| Crystal | Symmetry | Theory | V/N [A^3/atom] | experimental value |
|---|---|---|---|---|
| rhombohedral Pt3Au2 | R-3m, rhombohedral | DFT (PBEsol) | 15.8 | - |
| YAu2Al2 | I4/mmm | PET-MAD-S 1.6 (machine-learned potential) | 19.6 | - |
| orthorhombic selenium(IV) oxide | Aea2, orthorhombic | PBEsol+D3(BJ) | 14.7 | SeO2 (P42/mbc): volume 14.65 Å³/atom (173 K, diffraction) |
| rhombohedral ordered BaSe0.5Te0.5 | R-3m, rhombohedral | DFT (r2SCAN) | 40.2 | - |